crystal	symmetry	system	method	remark	result	observed
LaNi2Pt3	P6/mmm	-	r2SCAN	the magnetic order is undecided	magnetic polarization J 0.00 T; magnetic energy difference ΔE = E_other − E_FM (lowest-energy other order) -2 meV per magnetic atom	-
CaCu2NiSr2	Cmcm	(041)-oriented surface, no spin	r2SCAN	-	specific surface energy 0.50 J m-2	-
Y3Ta9O26F	P21/m	-	r2SCANh	-	theoretical density 8.03 g cm⁻³; energy relative to competing phases 20 meV/atom	-
AlOs2Re2V3	I4/mmm	-	r2SCAN	-	B_0 292 GPa	-
CrB-type CaSi	Cmcm	(010)-oriented surface	r2SCAN	on (010), nearest to Ca and Si	E_a(NH3(g) dissociative adsorption, r2SCAN) 0.11 eV; NH3 dissociation barrier relative to the adsorbed molecule at the r2SCAN level 0.80 eV; r2SCAN saddle-point energy for NH3 dissociation 0.11 eV; dissociative chemisorption energy of NH3 with fragments on neighbouring sites at the r²SCAN level -0.57 eV	-
MnCoNiGe	F-43m	(211) surface	r2SCAN	-	specific surface energy 1.94 J m-2	-
GeOs4SnTi2	P4/mmm	(100)-oriented surface	r2SCAN	-	specific surface energy 2.35 J m-2	-
AgNa2Sb	Cmcm	-	r2SCAN	-	mean atomic volume 26.2 Å³ per atom	volume = 26.50 Å³/atom (diffraction)
FO2V	C2/c	(001)-oriented surface	r2SCAN+U+rVV10	-	specific surface energy 0.25 J m-2	-
B4CdNi6Zn	C2/m	(001)-oriented surface, slab: large	r2SCAN	-	r²SCAN ΔE_ads(H) -0.36 eV; DFT-r2SCAN CH3 adsorption energy 0.76 eV; r²SCAN adsorption energy difference ΔE_H − ΔE_CH3 -1.11 eV	-
As3Bi4Se	Pm	-	RPBE	on (100)	double-layer capacitance (RPBE) 16.2 μF/cm²; potential of zero charge (RPBE) -0.85 V	-
BaBeTe2	I-42d	-	HSE06+D3	-	mean atomic volume 28.9 Å³ per atom	-
AgAuCuTaTe4	P-42m	-	r2SCAN+rVV10	-	theoretical density 7.55 g cm⁻³; energy relative to competing phases 13 meV/atom; cohesive energy 3.91 eV/atom	-
MnP-type AsMo	-	-	r2SCAN	-	calculated VBM–CBM gap 0.00 eV	-
ThNi3	Cmcm	-	r2SCAN+rVV10	-	calculated VBM–CBM gap 0.00 eV	-
VMoC2	P63/mmc	interstitial H	r2SCAN	-	binding energy E_b of one inserted H atom -0.59 eV; effective volume of one added hydrogen atom 2.8 Å³; net cell magnetic moment change ΔM for one added H atom 0.96 μ_B	-
CsInSb	C2/m	-	r2SCAN+rVV10	-	shear elastic modulus 15 GPa; elastic modulus (E) 36 GPa	-
CuGaHg2Te4	I-42m	-	r2SCAN+rVV10	-	formation energy per atom -0.23 eV/atom	-
Hf3O8Si	P-43m	-	r2SCAN+rVV10	-	formation energy per atom -3.63 eV/atom	-
COZr2	P63/mmc	(0001)-oriented surface	r2SCAN	-	specific surface energy 1.34 J m-2	-
Bi3InTe6	R3m	(0001)-oriented surface	r2SCAN+rVV10	-	specific surface energy 0.16 J m-2	-
O6WY2	P212121	(112)-oriented surface	band alignment (HSE06, as a correction to r2SCAN)	from the mean of two faces 0.5 eV apart; about 0.4 eV more on a face of like energy	HSE06 conduction band offset relative to GaAs 0.96 eV; minimum carrier injection barrier from GaAs at the lowest-energy surface in HSE06 0.96 eV	-
As4Mg2SiSn	I-4	(102)-oriented surface	r2SCAN+rVV10	-	specific surface energy 0.83 J m-2	-
Bi2K2O10Ti3	Aea2	-	HSE06	-	calculated E_g (direct) 4.18 eV	-